Fr3YLu2S6 (C2/m) by HSE -> atomic volume 29.1 A^3/atom
Zn2Pb2As3P (C2) by r²SCAN -> calculated density 6.413 g cm⁻³, mean nearest-neighbour distance 2.474 Å, unit cell dimension a 13.30 Å, cell length b 5.903 Å, c-axis lattice parameter 5.888 Å, conventional-cell β 116.3 deg
36H-SiC (P3m1), -2.25% biaxial strain in the (0001) plane by HSE -> unit cell dimension a 3.004 Å, c-axis lattice parameter 90.90 Å, calculated density 3.373 g cm⁻³, mean nearest-neighbour distance 1.850 Å, minimum distance from Si to its nearest neighbors 1.849 Å, maximum first-shell bond length around silicon 1.885 Å; vs experiment: unstrained SiC (4H, P63mc): density = 3.16 g/cm³; unstrained SiC (P3m1): a = 3.078, c = 90.65 Å (diffraction)
CdCN₂ (R3̄m, No. 166) by HSE -> calculated E_g^dir 3.674 eV
Ca₂MgTl₄Al₂ (P1, No. 1) by BEEF-vdW -> electronic DOS in a window of about ±0.4 eV centered on the Fermi energy 0.407 states/eV per atom
RhCu₂Al₄ (Cmmm, No. 65) by HSEsol -> bulk modulus 142 GPa
CoPtIr₂Si₅ (P3m1, No. 156) by HSEsol -> calculated band gap 0.00 eV
Ru2CoPt4Cu (P4/mmm), -1.5% biaxial strain in the (001) plane, other dimensions held by GGA-PBEsol -> avg. in-plane stress (+ = tension) -10.11 GPa
SrMnInP (P4/nmm, No. 129) by EV93 -> net magnetic moment μ 1.00 Bohr magnetons per atom
ScZrNO₂ (Imma, No. 74) by HSE -> calculated band gap 1.29 eV
PbSiGe₆ (I4̄, No. 82), -2.25% biaxial strain in the (110) plane by PET-MAD-S 1.6 (machine-learned potential) -> atomic volume 23.8 A^3/atom
LaClAt2 (R3m) by TASK -> orientationally averaged effective hole mass (harmonic average) 0.665 m0
C10H16O5 (P1), at 2 GPa by HSE06+D3(BJ) -> calculated band gap 7.29 eV
Y2TiIrSi2 (P-4m2) by GGA-PBEsol -> atomic volume 18.8 A^3/atom
Y₄Rh₃Pt (P4/mmm, No. 123) by HSE -> electronic DOS in a window of about ±0.2 eV centered on the Fermi energy 0.346 states/eV per atom
AuNiS₂ (P6₃/mmc, No. 194) by r²SCAN -> electronic DOS in a window of about ±0.2 eV centered on the Fermi energy 0.598 states/eV per atom, total energy with respect to the C2/c structure -30.11 meV/atom